We ran PET-MAD-S 1.6 (machine-learned potential) on La₂Ag₄InGa [R3̄m] and found that its elastic stiffness coefficient c11 is 62.19 GPa, its elastic stiffness coefficient c12 is 71.33 GPa, its elastic stiffness coefficient c13 is 60.27 GPa, its elastic stiffness coefficient c33 is 79.98 GPa and its elastic stiffness coefficient c44 is 0.58 GPa.

When Sr₂ZrTiO₆ [Fm3̄m] is calculated with PBE, the lowest optical phonon frequency at Γ (imaginary shown as negative) is -132.7 cm-1.

We ran MACE-MPA-0+D3(BJ) (machine-learned potential) on ScIn₂AlO₆ [R3] (ε_biax = -2.4% in the (0001) plane) and found that its strain-induced change in total energy is 15.66 meV atom⁻¹ and its mean in-plane stress (negative in compression) is -9.367 GPa.

We ran PBE+D3 on Pb₂Si₂CGe₃ [Pm] (in the Sn₂Si₂CGe₃ lattice) and found that its computed band gap Eg is 0.0 eV.

We ran PBE on SiTi [Fm-3m] (-0.5% biaxial strain in the (001) plane) (remark: without LO-TO splitting) and found that its highest phonon wavenumber at q = 0 (without LO–TO splitting) is 403 cm-1.

We ran SevenNet-l3i5 (machine-learned potential) on Pd₂Ni₂SiGe₃ [Pm] (ε_biax = +1% in the (001) plane) and found that its strain-induced change in total energy is 0.574 meV atom⁻¹ and its mean in-plane stress (negative in compression) is 0.599 GPa.

When In₃GaO₆ [R3] (ε_biax = -2% in the (0001) plane) is calculated with HSE06@PBE, the computed minimum direct energy gap is 3.088 eV.

When KInSTe [Pmm2] is calculated with PET-OMAD-S (machine-learned potential), the lowest optical phonon frequency at Γ (imaginary shown as negative) is 13.26 cm-1.

We ran r2SCAN on Ti₆SnSb [P6̄m2] (7.5 GPa) and found that its atomic volume is 17 Å³/atom.

When B2 ZrOs is calculated with PET-OMat-S (machine-learned potential) (remark: without LO-TO splitting), the highest phonon wavenumber at q = 0 (without LO–TO splitting) is 171 cm-1.

We ran LDA on Ta₃AlC₂ MAX phase (uniaxial strain ε = +2% along [0001]) and found that its D(E) averaged from about 0.4 eV below to about 0.4 eV above EF is 0.191 states/eV per atom.

Experiment gives Ga4PAs3 (alloy, F-43m) a band gap of 1.72 eV (film, photoluminescence). When Ga4PAs3 [Pc] is calculated with PBE0, the computed band gap Eg is 2.4 eV.

We ran rSCAN on Ga₃AlB₂N₆ [Cm] (2.5 GPa) and found that its computed minimum direct energy gap is 3.280 eV.

We ran LAK on Fe₂CoNi [Pmmm] (uniaxial strain ε = -1% along [010]) and found that its magnetic moment is 2.0 μB per atom.

When a sheet of HfSiTe is calculated with optB88-vdW, the work function Φ is 5.0 eV.

When NiAs-type magnesium selenide is calculated with PBEsol, the atomic volume is 20 Å³/atom.

We ran PBE+D3(BJ) on a 2D form of Hf₂SSe₂Te and found that its average nearest-neighbor distance is 2.658 Å, its vertical height h between the lowest and highest atoms is 9.490 Å, its cell length a is 3.718 Å and its average of the 6 shortest interatomic distances from the Hf site is 2.689 Å.

We ran PBEsol on a 2D form of Hf₃VSSe₇ and found that its average nearest-neighbor distance is 2.561 Å, its vertical height h between the lowest and highest atoms is 3.246 Å, its cell length a is 3.602 Å, its cell parameter along the b axis is 12.45 Å and its average of the 6 shortest interatomic distances from the V site is 2.512 Å.

We ran PBEsol on A15 trichromium silicide (+2% biaxial strain parallel to (110), zero out-of-plane strain) and found that its D(E) averaged from about 0.2 eV below to about 0.2 eV above EF is 0.723 states/eV per atom, its strain-induced change in total energy is 16.50 meV atom⁻¹ and its mean in-plane stress (negative in compression) is 11.63 GPa.

Experimentally, unstrained AlF3 (R-3c) has a band gap of 11.0 eV (approximate value). We ran GW (G₀W₀@PBE) on AlF3 [Pm-3m] (+2% biaxial strain in the (001) plane, other dimensions held) and found that its computed band gap Eg is 12.1 eV.

When BaSnZr₂O₆ [Pmm2] is calculated with LDA (remark: doubtful: it includes the strain energy of another functional's geometry), the formation energy is -3.2 eV/atom.

We ran PBE+D3(BJ) on CuSbPCl [P3m1] and found that its theoretical density is 5.120 g/cc, its average nearest-neighbor distance is 2.545 Å, its cell length a is 3.723 Å, its length of lattice vector c is 6.801 Å and its average of the 3 shortest interatomic distances from the Cl site is 2.515 Å.

When a 2D form of SnBiInSe₄ is calculated with LDA, the computed minimum direct energy gap is 0.937 eV.

We ran vdW-DF-cx on Mn₂NiGaN [P4/mmm] (+3.6% shear deformation between [001] and [100]) and found that its magnetic moment is 0.6 μB per atom.